Computed values

crystal  symmetry  theory  longitudinal speed of sound in a polycrystal [km/s]  transverse speed of sound in a polycrystal [km/s]  elastic Debye temperature [K]  experimental value
cubic antiperovskite Ca3GeO  Pm-3m  MACE-MPA-0 (machine-learned potential)  6.222  3.818  448.7  -
cubic indium nitride  -  PET-OMat-S (machine-learned potential)  5.398  2.885  379.9  InN (P63mc): Debye temperature = 660 K (calorimetric, fit over narrow temperature range, heat capacity Debye fit)
Al3Ga3P2As3Sb  Cm, #8  GFN1-xTB (tight binding)  4.941  2.619  306.2  -
half-Heusler ScPdSb  F-43m, #216  MACE-MPA-0 (machine-learned potential)  4.512  2.239  268.9  -
ordered Al0.625Ga0.375P0.125As0.875  Cm, #8  GFN1-xTB (tight binding)  4.983  2.678  315.9  -
cubic perovskite calcium stannate  Pm-3m, #221  rigid-ion Morse (force field)  7.323  4.209  592.9  CaSnO3 (orthorhombic, Pnma): longitudinal speed of sound = 6.97 km/s (polycrystal), transverse speed of sound = 4.02 km/s (polycrystal)
ordered Cs0.75Rb0.25Cl  Im-3m, #229  vdW-DF-cx  3.201  1.830  191.1  -
spinel CdCr2Se4  Fd-3m  MACE-MPA-0 (machine-learned potential)  4.189  2.046  240.0  Debye temperature = 237 K (polycrystal, calorimetric, low-temperature heat capacity)
zinc-blende indium phosphide  F-43m, #216  PBE+D4  4.756  2.568  289.8  longitudinal speed of sound = 5.13 km/s, transverse speed of sound = 3.08 km/s, Debye temperature = 420 K (zincblende, 273 K, calorimetric)
ordered Al0.75In0.25Sb0.75As0.25  R3m, #160  MACE-MPA-0 (machine-learned potential)  4.306  2.304  247.8  -
zinc-blende aluminum antimonide  -  PBE  4.637  2.656  282.4  longitudinal speed of sound = 4.85 km/s (298 K), transverse speed of sound = 2.84 km/s, Debye temperature = 295.4 K (zincblende, from elastic constants, referred to 0 K)
ZnScGaO4  Imma, #74  PBE  7.019  3.741  551.5  -